First-principles data

We ran PBEsol0+SOC on CaCdO2 (P3121) (at the lattice parameters of SrCdO2) and found that its computed E$_g$ is 3.35 eV. Experiment gives unstrained Cd0.5Ca0.5O (alloy, Fm-3m) an optical gap of 2.83 eV.
When KAgO2 (C2/m) is calculated with DD-RSH-CAM, the computed E$_g$ is 3.95 eV.
When hexagonal scandia (P6$_3$/mmc, No. 194) is calculated with r²SCAN+D3(BJ), the computed E$_g$ is 3.56 eV. When Sc2O3 (Ia-3) is measured, the band gap is 6.0 eV (approximate).
We ran GW (G0W0 from HSE06) on orthorhombic Pb$_4$SnS$_3$Se$_2$ (Imm2, No. 44) ((100) plane strained biaxially by -1%) and found that its computed E$_g$ is 0.29 eV.